Computed values

revPBE gives zinc-blende ZnS (+1% biaxial strain in the (111) plane) a calculated smallest direct gap of 2.235 eV. In the lab, unstrained ZnS (zincblende, F-43m) shows a band gap of 3.8 eV (direct).

B3LYP gives thortveitite-type indium disilicate a calculated smallest direct gap of 4.762 eV.

HSE06@PBE predicts that α-selenium monobromide (-0.8% biaxial strain in the (010) plane) has a calculated smallest direct gap of 2.150 eV.

PBE gives Mo2SeTe3 (P3m1, no. 156) a calculated smallest direct gap of 0.908 eV.

HSE06@PBE gives Ru2GeSi (P21, no. 4) (-2.25% uniaxial strain along [010]) (remark: doubtful: the gap is so narrow that the bands may be crossed or inverted) a calculated smallest direct gap of 0.251 eV. When unstrained RuSi0.5Ge0.5 (alloy, P213) is measured, the band gap is 0.2 eV (electrical transport).

HSE06@PBE predicts that InGa2AlO6 (R3) (+1% biaxial strain in the (0001) plane) has a calculated smallest direct gap of 3.955 eV.

HSE06@PBE gives Al2GaAs2Sb (Imm2, no. 44) a calculated smallest direct gap of 1.764 eV.

revPBE gives Cd2SSe (P3m1, no. 156) (+0.5% uniaxial strain along [0001]) a calculated smallest direct gap of 0.919 eV.

PBE predicts that Zr3HfS8 (P1, no. 1) has a calculated smallest direct gap of 1.026 eV.

HSE06@PBE predicts that Hf2PbBaO6 (P4/mmm, no. 123) (-1.6% biaxial strain in the (001) plane) has a calculated smallest direct gap of 4.847 eV.

PBEsol0 gives zinc-blende cadmium selenide (+1% biaxial strain in the (001) plane) a calculated smallest direct gap of 1.784 eV. Experiment gives unstrained CdSe (zincblende, F-43m) a band gap of 1.7 eV (300 K).

HSE06 predicts that α-quartz germanium dioxide has a calculated smallest direct gap of 5.181 eV. As measured, it has a band gap of 6.6 eV (hexagonal, quartz type).

HSE06@PBE gives AlIn2N3 (P-3m1, no. 164) (-1.2% uniaxial strain along [11-20]) a calculated smallest direct gap of 1.871 eV.

PBEsol gives Na3AsS4 (I-43m) (on the lattice of Na3SbS4) a calculated smallest direct gap of 1.454 eV.

vdW-DF-cx predicts that SrTiO2Se (Pmm2) has a calculated smallest direct gap of 1.186 eV.

GW (G₀W₀@PBE) gives tetragonal lead titanate (+2% biaxial strain in the (110) plane) a calculated smallest direct gap of 4.027 eV.

r2SCAN predicts that Sn2CSe6 (C222, no. 21) (at 1.5 GPa) (remark: doubtful: the gap is so narrow that the bands may be crossed or inverted) has a calculated smallest direct gap of 0.042 eV.

GW (G₀W₀@PBE) predicts that TiSiO4 (F-43m) has a calculated smallest direct gap of 7.036 eV.

HSE06@PBE gives GaAlN2 (P3m1) (-1.5% uniaxial strain along [0001]) a calculated smallest direct gap of 3.966 eV.

GW (G₀W₀@PBE) gives GaN (gallium nitride) (-0.5% biaxial strain in the (0001) plane) a calculated smallest direct gap of 3.160 eV. As measured, unstrained GaN (2H, P63mc) has a band gap of 3.39 eV (300 K).

LDA gives AuCu5Br6 (P3m1) a calculated smallest direct gap of 0.416 eV.

PBEsol predicts that Al3InN4 (P3m1, no. 156) has a calculated smallest direct gap of 1.378 eV.

HSE06 predicts that Mg3SeTe2 (Imm2) has a calculated smallest direct gap of 3.052 eV.

HSE06@PBE gives Ag2CsI3 (Cmcm, no. 63) a calculated smallest direct gap of 3.325 eV.